Calculated properties

- AlGaNP (No. 7), periodic 2/2 multilayer: PBE DOS near EF (about ±0.4 eV) 0.072 states/eV per atom
- Co2Pt2CuNi (No. 31), periodic 2/2 multilayer: PET-OMat-S (machine-learned potential) E_form -0.1 eV/atom
- Mg4SiGe (No. 123), periodic 1/1 multilayer: PET-MAD-S 1.6 (machine-learned potential) cell volume per atom 21 Å³ per atom
- NaLiNb2O6 (R3), 1 + 1 superlattice: PBE D_calc 4.409 g/cm3, mean nearest-neighbour distance 1.958 angstrom, cell length a 5.389 angstrom, c lattice constant 14.00 angstrom, average distance from Li to its 6 nearest neighbors 2.227 angstrom, average distance from Na to its 6 nearest neighbors 2.419 angstrom
- InS, sheet: vdW-DF-cx CBM depth below vacuum 4.3 eV
- CsVI3 (No. 194): r2SCAN largest atomic spin magnetic moment 2.681 μ_B; vs experiment: ordered moment = 1.64 μB (for V, neutron diffraction)
- In3GaTeSeS2 (No. 156), periodic 1/1 multilayer: PET-OMat-S+D3(BJ) (machine-learned potential) C44 10.06 GPa, frequency of the highest optical mode at Γ in the computed cell 271.5 cm^-1, ν_VRH 0.268
- Cd2MgZnAs2I2 (No. 6), periodic 1/1 multilayer: PW91 theoretical bandgap energy 0.0 eV
- Ga2SeS, two-dimensional crystal, bilayer, 180° twist, S above a hollow site: PBE+D3(BJ) theoretical Eg (direct) 1.705 eV
- PdNiSiGe (No. 6), periodic 1/1 multilayer: PBE DOS near EF (about ±0.4 eV) 0.309 states/eV per atom
- SnSiO4 (No. 31): PBEsol cell volume per atom 10 Å³ per atom
- CdBr2, sheet, two layers, parallel, Br over Br: HSE06 ionization energy 8.0 eV